Calculated properties

compound; symmetry; system; theory; remark; result; measured
Ga4Sc5; C2/m; -; DFT (PBEsol); without LO-TO splitting; highest optical phonon frequency at Γ 260 1/cm; -
NbTaS4; R3m; -; HSE06+D3(BJ); -; volume 18 A^3/atom; -
InScNa2Cl6; R3; uniaxial [1-100] strain of +0.75%; DFT (PBEsol); -; average Poisson strain -0.309 %; -
WNb6TaC4; P3m1; -1% (0001) biaxial strain; r2SCAN meta-GGA; -; strain component in the direction normal to (0001) 0.579 %; -
CaNbVO6; Cm; +4.5% shear strain between [010] and [100]; r2SCAN+rVV10; -; computed energy band gap 2.8 eV; -
Zn3Cd4MgS8; P3m1; uniaxial [0001] strain of +1.6%, laterally clamped; MACE-MPA-0 (machine-learned potential); -; "strain-induced change in total energy 1.945 meV/atom; uniaxial stress (tension positive) 1.642 GPa"; -
Zr2Nb2Ge3; C2/m; +2.25% biaxial strain in the (001) plane, other dimensions held; HISS+SOC; -; density of states N(E) averaged over approximately EF ± 0.2 eV 0.324 states/eV per atom; -
Sr2ErPt4Si3; P-4m2; -2% biaxial strain in the (001) plane; MACE-MPA-0 (machine-learned potential); -; volume 20 A^3/atom; -
B2 RuV; Pm-3m; uniaxial [111] strain of +1.2%; r2SCAN meta-GGA; -; volume 13 A^3/atom; unstrained RuV (Pm-3m): volume 13.37 Å³/atom (diffraction)
AlCuSSe; P1; P1 atomic arrangement with 58% mixed pairs; mBEEF; doubtful: it includes the strain energy of another functional's geometry; E_f -0.8 eV per atom; -
copper germanate; R3c; -; r2SCAN meta-GGA; -; "density of states N(E) averaged over approximately EF ± 0.2 eV 0.419 states/eV per atom; spin polarization near the Fermi level -100 %; largest on-site spin moment 0.645 μB"; -
Mo4SiGe; Pmc2_1; -; MACE-MPA-0 (machine-learned potential); without LO-TO splitting; highest optical phonon frequency at Γ 274 1/cm; -
Sc2S2Se; Immm; -; r2SCAN meta-GGA; -; directionally averaged hole effective mass (harmonic mean) 0.353 m_e; -
Mg2Hg3Zn2S7; R3m; -; BLYP; doubtful: it includes the strain energy of another functional's geometry; E_f -0.8 eV per atom; -
Hf5AlC2; P-6m2; -; DFT (PBEsol); -; E_f -0.6 eV per atom; -
AgMg2F5; Cmcm; -1% (001) biaxial strain; HSE06 hybrid DFT; -; computed energy band gap 4.3 eV; -